Crystal	Symmetry	System	Theory	Remark	Result	expt.
Mn4CoGa intermetallic	C2/m	-	r²SCAN	-	magnetic moment 2.11 μB/atom	-
zinc aluminum hafnium nitride ZnAl2HfN4	I-42m	-	BEEF-vdW	without LO-TO splitting	top zone-centre optical mode 734 1/cm	-
hafnium titanium sulfide HfTi2S6	R-3	-	rVV10	-	softest optical mode frequency at q = 0 (negative if unstable) 32.41 1/cm	-
K4SiGeP4	I222	-	HSE	-	formation energy per atom -0.49 eV atom⁻¹	-
TaPd5 intermetallic	Cmmm	(010)-plane biaxial strain: +2.4%	rev-vdW-DF2	-	density of states N(E) averaged over approximately EF ± 0.2 eV 0.544 states/eV per atom	-
indium tin selenide InSnSe3	P-31m	-	rVV10	-	compression modulus 30 GPa	-
CsRbBr2F2	I4mm	under an applied pressure of 4 GPa	r²SCAN	-	softest optical mode frequency at q = 0 (negative if unstable) 27.53 1/cm; average ε∞ 2.949; long-wavelength index of refraction (isotropic average) 1.717; double refraction (ne − no) 0.410	-
Al2TaAsO8	Cmmm	-	r²SCAN	-	electron effective mass m* 0.65 mₑ	-
magnesium selenide MgSe	Pmmn	-	PET-OMAD-S (machine-learned potential)	-	compression modulus 31 GPa	MgSe (Fm-3m): bulk modulus 62.8 GPa (powder, energy-dispersive X-ray diffraction under pressure)
Al5AsSb4	R3m	-	DFT-LDA	-	atomic volume 27.5 Å³ per atom	-
Zn4S3Te	R3m	-	Stillinger-Weber (force field)	-	atomic volume 22.2 Å³ per atom	-
indium aluminum phosphide InAl3P4	P3m1	applied [0001]–[1-100] shear of +4.5%	HISS	-	calculated energy gap 2.41 eV	-
Sr2ZnSbBi	Cmc21	-	optB88-vdW	doubtful: it includes the strain energy of another functional's geometry	formation energy per atom -0.80 eV atom⁻¹	-
Mg5AsP7	Cm	-	GGA-PBEsol	-	electron effective mass m* 0.25 mₑ	-
lanthanum palladium silicide LaPdSi	I4_1md	-	HSEsol	-	calculated energy gap 0.00 eV	-
AlPO4	P2/c	-	CHGNet 0.3.0 (machine-learned potential)	-	atomic volume 8.1 Å³ per atom	AlPO4 (P3121): volume 12.89 Å³/atom (diffraction)